Calculated properties

We ran PBEsol on quaternary Heusler VFeCoAl (F-43m, cubic) and found that its density of states within about 0.4 eV of the Fermi level is 0.879 states/eV per atom, its spin polarisation near the Fermi level is 41.53 % and its largest spin moment on one atom is 0.607 μB.
When a P-for-S substitution (site 5 of 5) in Sn4S7Se (Pm, monoclinic) (P doping level: 7.14%) is calculated with PBE0, the calculated widest gap near the Fermi level is 1.019 eV and the calculated gap between filled and empty levels is 0.000 eV.
We ran LDA on a (100)-oriented RbGaF4 surface (I-4m2, tetragonal) (3.7 Å thick) and found that its calculated band gap is 4.45 eV.
When the (100) surface of rutile TiO2 (P42/mnm) (9.2 Å film) is calculated with optB86b-vdW, the electron affinity is 5.44 eV. As measured, TiO2 (rutile, P42/mnm) has an electron affinity of 3.9 eV (approximate).
When a (11-20)-oriented NiAl surface (R-3m, rhombohedral) (5.4 Å thick) is calculated with PBEsol, the work function is 4.35 eV. Measurements on NiAl (Pm-3m) find a work function of 4.8 eV (single crystal, (110) face).
When corundum-type In2O3 is calculated with HSE06@PBE, the calculated smallest direct gap is 2.641 eV. As measured, In2O3 (Ia-3) has a band gap of 2.61 eV.
When a (001)-oriented Na3AsS4 surface (P-421c, tetragonal) (7.2 Å thick) is calculated with rev-vdW-DF2, the electron affinity is 4.32 eV.
We ran PBEsol on a nanosheet of MoWS2Te2 (remark: doubtful) and found that its electron affinity is 4.74 eV.